When Mg2Y4Ni2CuAg (Amm2) is calculated with DFT (PBEsol), the atomic volume is 20.8 Å³/atom.
When MgZnSnO4 (Imma) is calculated with MACE-MPA-0 (machine-learned potential), the atomic volume is 11.8 Å³/atom.
When Al4As3Sb (Pmm2) is calculated with PET-OMAD-S (machine-learned potential), the atomic volume is 24.3 Å³/atom.
We ran DFT (PBEsol) on K3NaTeSeO8 (P3m1) and found that its atomic volume is 16.7 Å³/atom.
Measurements on SrPb3 (P4/mmm) find a volume of 30.84 Å³/atom (diffraction). When SrPb3 (Pm-3m) is calculated with WC, the atomic volume is 30.8 Å³/atom.
We ran DFT (r2SCAN) on TiGeO4 (Cmmm) and found that its atomic volume is 9.9 Å³/atom.
We ran DFT (PBEsol) on SnSi3Ge4 (P-43m) and found that its atomic volume is 23.6 Å³/atom.
When Cd4Hg2SSe5 (P1) is calculated with DFT (PBE), the atomic volume is 29.4 Å³/atom.
When HfZrSe4 (C2/m) is calculated with PET-OMat-S+D3(BJ) (machine-learned potential), the atomic volume is 24.3 Å³/atom.
We ran DFT (PBEsol) on CdAs (Pbca) and found that its atomic volume is 23.2 Å³/atom.
When AlInN2 (Pmc2_1) is calculated with MACE-MPA-0+D3(BJ) (machine-learned potential), the atomic volume is 12.8 Å³/atom.
Experiment gives AuMg3 (P63/mmc) a volume of 19.72 Å³/atom (diffraction). We ran DFT (PBE) on AuMg3 (P6_3/mmc) and found that its atomic volume is 19.4 Å³/atom.
When Ta2Nb4N3 (C2/m) is calculated with PET-MAD-S 1.6 (machine-learned potential), the atomic volume is 13.4 Å³/atom.
We ran DFT (PBEsol) on ZnCdC2O6 (R-3) and found that its atomic volume is 10.4 Å³/atom.
We ran PET-OMat-S (machine-learned potential) on In5AlN6 (P-4m2) and found that its atomic volume is 15.0 Å³/atom.
We ran SevenNet-0 (machine-learned potential) on Ba3Sr3Pb2SO (I-42m) and found that its atomic volume is 34.5 Å³/atom.